DFT-r2SCAN gives hexagonal Re₂Os₄AlB₅ (space group P6̄m2) a density of 15.16 g/cm³, an energy above competing phases of 128 meV/atom, a cohesive energy of 7.07 eV/atom and a states at Fermi level of 0.39 per eV per atom. r²SCAN+rVV10 predicts that monoclinic Ca(SCN)₂ (space group P2₁/c) has a lowest optical vibration at Γ of 38 cm⁻¹ and a highest vibration at Γ, with the longitudinal shift of 2131 cm⁻¹. DFT-r2SCAN predicts that monoclinic BaMg₃S₄ (space group Pm) has an electronic permittivity by r2SCAN of 3.91. r²SCAN, averaged at 300 K gives trigonal CdSb₂O₆ (space group P3̄1m) a mean hole mass of 4.35 mₑ. r²SCAN+rVV10 gives RbCl (space group Pm-3m) a volume of 29 Å³/atom. In the lab, RbCl (Fm-3m) shows a volume of 35.60 Å³/atom (diffraction). DFT-r2SCAN predicts that AuCu3-type LaBi₃ has a phonon-limited resistivity at 300 K along the best direction in r2SCAN of 34.80 μΩ cm. crystal optics for second-harmonic generation (r²SCAN+rVV10's bands, shifted to HSE06's gap) gives tetragonal LiGaSi₂N₄ (space group I4̄) (wavelength: 1064) a birefringence at 1064 nm of 0.013. DFT-HSE06 gives beta-Zn₂P₂O₇ (space group C2/m) a computed band gap of 5.9 eV. r²SCAN+rVV10 predicts that cubic ScNb₂Al (space group F4̄3m) has a magnetic moment of 0.0 μB/atom. DFT-PBEsol gives tetragonal LiAcSb₂Se (space group P4/nmm) (wavelength: 1064, thickness: 10) a least plasma energy over polarisations of 1.44 eV, a ratio of the second-greatest to the greatest of the three principal plasma energies of 1, a reflectance at 1064 nm of 70 %, a plasmonic quality −ε1/ε2 at 1064 nm of 2.40, a lightness L* of 80 and a redness a* of -5. r²SCAN+rVV10 gives 1T-ZrTe₂ (space group P3̄m1) an exfoliation energy of 21.0 meV/Å². DFT-HSE06 predicts that monoclinic YAlSb₂O₈ (space group P2/c) has a computed band gap of 4.0 eV.